crystal; symmetry; case; method; volume [Å3/atom]; measured
Lu2NbVO8; I-4; -; PBEsol; 11; -
SrSbSe2F; P4/nmm, #129; (001) plane strained biaxially by +2.4%; revPBE+D3(BJ); 24; -
Ta3Si; P42/n; -; MACE-MPA-0 (machine-learned potential); 17; -
MgFeO2; R-3m, #166; +1% strain applied along the [1-100] axis; PET-OMat-S (machine-learned potential); 10; -
RuNiAl2; Fm-3m, #225; -; r2SCAN; 13; -
TiNbVN3; P3m1, #156; (11-20) plane strained biaxially by +0.8%; PBE; 10; -
strontium lanthanum gallate (SrLaGaO4); I4mm, #107; +2% strain applied along the [110] axis; PET-OMAD-S+D3(BJ) (machine-learned potential); 13; -
Rb3Ca2Cl7; I4/mmm, #139; -; PBEsol; 31; -
TiSnS3Se; P3m1, #156; (0001) plane strained biaxially by -3%; PET-OMat-S+D3(BJ) (machine-learned potential); 20; -
WO2; P21/c; -; LDA; 10; volume 11.09 Å³/atom (diffraction)
SnGeIn2Te5; R3m, #160; -; optB88-vdW; 33; -
Sc2O2Se; I4/mmm, #139; -; PBE; 15; -
filled skutterudite CaOs4Sb12; Im-3, #204; -; r²SCAN+D3(BJ); 24; -
GeSi9; I-4m2; -; PBEsol; 20; -
FePt2Ni9; P4/mmm, #123; +1% strain applied along the [001] axis; PET-OMat-S (machine-learned potential); 12; -
CaZnAsI; R3m, #160; -; PBE; 31; -
WZ aluminum arsenide; -; -; SevenNet-0 (machine-learned potential); 24; AlAs (F-43m): volume 22.67 Å³/atom (diffraction)
NaLiSO; P3m1, #156; -; PBEsol+D3; 16; -
HfTi3Si2Ge2; Pm; -; r2SCAN; 16; -
Al4Sb3P; P-43m, #215; -; WC; 27; -
SnCdO2; P4mm; -; PBE+D3(BJ); 17; -
HfTi3O8; Immm, #71; +2% strain applied along the [010] axis; MACE-MPA-0+D3(BJ) (machine-learned potential); 11; -
GaAl7P8; R3m, #160; (11-20) plane strained biaxially by +2%; PBEsol; 21; -
In4Te2SeS; P3m1, #156; -1% strain applied along the [11-20] axis; PBE+D3; 32; -
SiSn; P63mc, #186; -; r2SCAN; 27; -
W3MoS4Se4; Cm, #8; (100) plane strained biaxially by -1.6%; PBE+D3(BJ); 18; -
MgZn2O3; R3; +1.6% biaxial strain in the (0001) plane; rigid-ion Morse (force field); 12; -
BeZn3S4; P3m1, #156; (11-20) plane strained biaxially by -2%; PET-OMat-S (machine-learned potential); 18; -
BiTaO4; Cmmm; -; PET-OMat-S (machine-learned potential); 15; BiTaO4 (Pnna): volume 13.72 Å³/atom (diffraction)
TiSi2C3; P3m1; -; PBEsol; 11; -
cubic SrVO3; Pm-3m, #221; at 12 GPa; PET-OMat-S (machine-learned potential); 11; SrVO3 (Pm-3m) at ambient pressure: volume 11.32 Å³/atom (diffraction)
TaMo; Cmmm, #65; (001) plane strained biaxially by -0.8%; optB88-vdW; 17; -